We ran DFT-r2SCAN on Cu2HgSiS4 [I-42m] and found that its calculated VBM–CBM gap is 0.70 eV.

When Ru5Cu [P-6m2] is calculated with HISS+SOC, the calculated VBM–CBM gap is 0.00 eV.

We ran DFT-HSE06 on the Ag-In compound AgIn5 [P4/mmm] and found that its calculated VBM–CBM gap is 0.00 eV.

When InAl3O6 [R-3] is calculated with DFT-HSE06, the calculated VBM–CBM gap is 5.60 eV.

We ran HSE12s on the scandium indium gallium nitride ScInGa2N4 [Cm] and found that its calculated VBM–CBM gap is 2.83 eV.

In experiments on GaAl2N3 (alloy, P63mc), the band gap is 4.87 eV (film, optical transmittance and reflectance). We ran DFT-HSE06 on the gallium aluminum nitride GaAl2N3 [P-3m1] (-1% [11-20] uniaxial strain) and found that its calculated VBM–CBM gap is 4.29 eV.

We ran DFT-HSE06 on the tin silicide SnSi5 [I-4m2] (+3.6% strain along the [110] axis, no transverse cell relaxation) and found that its calculated VBM–CBM gap is 0.80 eV.

We ran evGW0@r2SCAN on SnGaInSrO6 [R3] (in the SrAlInSnO6 lattice) and found that its calculated VBM–CBM gap is 3.91 eV.

When the Zr-Ta compound ZrTa7 [P4/mmm] is calculated with HISS, the calculated VBM–CBM gap is 0.00 eV.

We ran LC-ωPBE on the gallium aluminum nitride GaAlN2 [P3m1] (ε_biax = +1.2% in the (10-10) plane) and found that its calculated VBM–CBM gap is 9.39 eV.

When HgS (P3221) is measured, the band gap is 2.0 eV (α (cinnabar, hexagonal)). When cinnabar (mercury sulfide) [P3_221] is calculated with optB86b-vdW, the calculated VBM–CBM gap is 1.16 eV.

Experiment gives Ca (phase not stated) a band gap of 0 eV (metallic, no gap). We ran SCAN+rVV10 on hcp Ca [P63/mmc] and found that its calculated VBM–CBM gap is 0.00 eV.